DFT results

[r2SCAN] Sn2ZrSe6 (R-3, #148), -2.4% biaxial strain in the (0001) plane: calculated minimum vertical band gap = 0.873 eV
[HSE06] Cs2WO4 (I-42m): calculated minimum vertical band gap = 5.617 eV
[HSE06] wurtzite zinc sulfide (P63mc, #186), -1% biaxial strain in the (10-10) plane: calculated minimum vertical band gap = 3.496 eV; vs lab value: unstrained ZnS (2H, P63mc): band gap = 3.91 eV (2 K, gap at Gamma)
[LDA] ordered Ba0.75Ca0.25Se (P4/mmm, #123), -3% uniaxial strain along [110]: calculated minimum vertical band gap = 1.649 eV
[HISS] copper(I) tetracyanoborate (P-43m, #215), -0.8% biaxial strain in the (001) plane: calculated minimum vertical band gap = 5.628 eV
[GW (G0W0@r2SCAN)] Li2YScSeS3 (Pm, #6): calculated minimum vertical band gap = 3.206 eV
[MS1] Mg6TiO8 (Fm-3m), -1.5% uniaxial strain along [001]: calculated minimum vertical band gap = 4.260 eV
[HSE06] AgSeO3 (P21/m): calculated minimum vertical band gap = 2.093 eV
[HSE06+D3(BJ)] boron monosulfide (Fmm2, #42): calculated minimum vertical band gap = 4.255 eV
[PBEsol] chalcopyrite zinc germanium nitride, +1% biaxial strain in the (001) plane, other dimensions held: calculated minimum vertical band gap = 1.483 eV; vs lab value: unstrained ZnGeN2 (Pna21): band gap = 3.2 eV (powder, diffuse reflectance at room temperature)
[PBEsol] Cs2KOBr (P4/mmm): calculated minimum vertical band gap = 0.382 eV
[HSE06] stannite Cu2CdSnSe4 (I-42m): calculated minimum vertical band gap = 0.707 eV; vs lab value: band gap = 0.89 eV (tetragonal)
[M08-HX] CsKPdO2 (C2/m, #12): calculated minimum vertical band gap = 6.141 eV
[MS2] ordered Ge0.25Si0.75 (Cmcm, #63), -2.25% biaxial strain in the (001) plane, other dimensions held: calculated minimum vertical band gap = 0.738 eV
[PBE0] ordered CuIn0.5Ga0.5Te2 (I-4, #82), +0.75% biaxial strain in the (110) plane: calculated minimum vertical band gap = 1.639 eV; vs lab value: CuIn0.5Ga0.5Te2 (alloy, I-42d): band gap = 1.27 eV (film, optical absorption)
[HSE06] Al2SSe2 (Cc, #9), +1% biaxial strain in the (010) plane: calculated minimum vertical band gap = 3.512 eV
[HSE06] InAl2PAs2 (I-4m2, #119), -2% uniaxial strain along [110]: calculated minimum vertical band gap = 2.011 eV
[r2SCAN] Li2AgAsS4 (I-42m, #121), +1.5% biaxial strain in the (100) plane: calculated minimum vertical band gap = 2.084 eV
[r2SCAN] Sr3OSe2 (P-3m1, #164), on the lattice of Sr3OS2: calculated minimum vertical band gap = 2.902 eV
[DD-RSH-CAM] monoclinic nitrogen dioxide, at 6 GPa: calculated minimum vertical band gap = 6.441 eV
[HSEsol] AlSiTe (R-3m, #166): calculated minimum vertical band gap = 1.826 eV
[PBE0] Ba3Mg2Cu2As4 (P-3m1, #164): calculated minimum vertical band gap = 1.895 eV
[WC] ordered BaTe0.75Se0.25 (Pm-3m, #221), on the lattice of Ba4PoTe3: calculated minimum vertical band gap = 1.716 eV
[PBE0] Cs2Ga2As2O (C2/m, #12): calculated minimum vertical band gap = 2.460 eV, shear modulus (VRH average) = 19.60 GPa, isotropic Young's modulus in the Voigt–Reuss–Hill (VRH) scheme = 47.86 GPa, ν_VRH = 0.221, longitudinal wave speed c_L in a polycrystal = 3.293 km/s, isotropic aggregate V_S = 1.971 km/s
[DD-RSH-CAM] ordered Na0.5Li0.5SnBr3 (R3, #146): calculated minimum vertical band gap = 4.579 eV
[mBEEF] stannite Cu2CdSiTe4 (I-42m, #121), +3% biaxial strain in the (110) plane: calculated minimum vertical band gap = 0.471 eV
[DSH+SOC] YWN3 (R3c, #161): calculated minimum vertical band gap = 2.405 eV
[LDA] Sn3ZnO4 (Amm2, #38), -2% biaxial strain in the (001) plane: calculated minimum vertical band gap = 1.987 eV
[DD-r2SCANH] AtI3 (Cmc21, #36): calculated minimum vertical band gap = 0.987 eV
[HISS+SOC] Cu2ZnGeTe4 (I-4, #82), +2% uniaxial strain along [100]: calculated minimum vertical band gap = 0.942 eV, E(ε) − E(0) = 1.666 meV atom⁻¹, longitudinal stress in uniaxial tension (+) or compression (−) = 0.996 GPa
[RS-DDH+SOC] InBiTa2O8 (P-1, #2), +0.8% biaxial strain in the (001) plane: calculated minimum vertical band gap = 4.604 eV
[HSE06] SrCu2SiS4 (I-42m, #121), +3.6% biaxial strain in the (001) plane, other dimensions held: calculated minimum vertical band gap = 2.627 eV, E(ε) − E(0) = 24.31 meV atom⁻¹, mean in-plane stress (negative in compression) = 4.911 GPa; vs lab value: unstrained SrCu2SiS4 (P31): smallest direct gap = 3.4 eV (powder, diffuse reflectance)